Computed values

At the r2SCAN meta-GGA level, Zn6SeS5 [P-62m] shows a formation energy per atom of -0.63 eV atom⁻¹.
According to HSE06+BSE, orthorhombic BSF [Amm2, #38] has an exciton binding energy (lowest direct state) of 1.632 eV and a lowest bright exciton energy of 2.425 eV.
According to MACE-MPA-0 (machine-learned potential), monoclinic KLaHf$_{2}$O$_{6}$ [C2/m, #12] has an average volume per atom of 19.1 Å3/atom.
At the r2SCAN meta-GGA level, tetragonal RuIr [P4/nmm, #129] shows a bulk resistivity at room temperature of 8.0 μΩ cm.
According to HISS, monoclinic ScAsS$_{2}$ [C2/c, #15] has a theoretical energy band gap of 0.00 eV.
At the DFT (PBEsol) level, trigonal MgLaPt$_{2}$Al$_{2}$ [P$\bar{3}$m1, #164] shows an average volume per atom of 19.3 Å3/atom.
At the r2SCAN meta-GGA level, orthorhombic TiPSe [Immm, #71] (lattice parameters set to ZrPSe values) shows an average DOS within approximately ±0.2 eV of the Fermi level of 0.280 states/eV per atom.
According to PET-OMat-S (machine-learned potential), rhombohedral Ga$_{3}$AlP$_{2}$Sb$_{2}$ [R3m, #160] has a formation energy per atom of -0.21 eV atom⁻¹.
According to TASK, tetragonal LiZn$_{2}$GaO$_{4}$ [I$\bar{4}$2m, #121] has an average electron effective mass of 0.35 m_e.
According to r2SCAN meta-GGA, orthorhombic Ca$_{4}$SSe$_{3}$ [Cmmm, #65] (-1.2% (001) biaxial strain) has a maximum first-shell bond length around calcium of 2.964 Å and a lattice strain Δd/d$_{0}$ of the (001) planes of 0.729 %.
According to DFT (PBEsol), BeCdHg3Te5 [P1] (remark: doubtful: the gap is so narrow that the bands may be inverted) has an average electron effective mass of 0.02 m_e.
At the DFT (PBEsol) level, tetragonal Mg$_{3}$TiRh$_{4}$ [P4/mmm, #123] shows an elastic stiffness constant C$_{33}$ of 218.1 GPa, an elastic stiffness constant C$_{44}$ of 80.90 GPa, a Poisson's ratio (Voigt–Reuss–Hill average) of 0.287, a longitudinal acoustic velocity (polycrystalline average) of 5.684 km/s, a speed of sound (shear waves, polycrystal) of 3.108 km/s and an elastic-constant Debye temperature T$_{D}$ of 423.8 K.
According to DFT (PBEsol), triclinic Ba$_{3}$Hf$_{3}$Sb$_{2}$P$_{4}$ [P$\bar{1}$, #2] has a bulk elastic modulus of 67 GPa.
According to optB88-vdW, YCuS2 [P-421m] has a theoretical energy band gap of 1.21 eV.
According to vdW-DF3-opt2, Zr3Sc2Zn [P4/mmm] has an average volume per atom of 21.2 Å3/atom.
At the GFN1-xTB (tight binding) level, open-framework Si (Si24) [Cmcm] (+1% biaxial strain in the (010) plane, other dimensions held) shows a strain energy per atom of 2.301 meV atom⁻¹ and a mean in-plane normal stress in the tension-positive convention of 1.502 GPa.
According to DFT (PBEsol), orthorhombic Sc$_{4}$As$_{3}$S [Cmmm, #65] has an elastic-constant Debye temperature T$_{D}$ of 451.7 K.
At the TM level, ZrAgIn2 [P4/mmm] shows a formation energy per atom of -0.33 eV atom⁻¹.
As measured, unstrained Co2FeSi (L2_1, Fm-3m) has a saturation moment per atom of 1.5 μB (ordered bulk samples). According to r2SCAN+SOC, cubic Co$_{2}$FeSi [Fm$\bar{3}$m, #225] ((001) in-plane biaxial strain of +2.25%, no out-of-plane cell relaxation) has a magnetic moment per atom of 1.50 μB per atom.
At the r2SCAN meta-GGA level, orthorhombic BaMgS$_{2}$ [Cmcm, #63] shows a lowest ω$_{opt}$(Γ) (< 0 if imaginary) of -35.56 cm⁻¹.
According to r2SCAN+D3(BJ)-ATM, In5SnBi3Te [P1] has a formation energy per atom of -0.12 eV atom⁻¹.
In experiments on TiRu (Pm-3m), the volume is 14.42 Å³/atom (diffraction). According to optB86b-vdW, B2 TiRu [Pm-3m] has an average volume per atom of 14.3 Å3/atom.
At the HSE06 hybrid DFT level, orthorhombic Zr$_{2}$Co$_{2}$Au [Immm, #71] (remark: doubtful: it relaxed to a cell whose proportions differ from the given one's by over 8%) shows a theoretical energy band gap of 0.00 eV.
According to HISS, tetragonal Y$_{2}$RuAgC [P4/mmm, #123] has a lowest ω$_{opt}$(Γ) (< 0 if imaginary) of 53.60 cm⁻¹.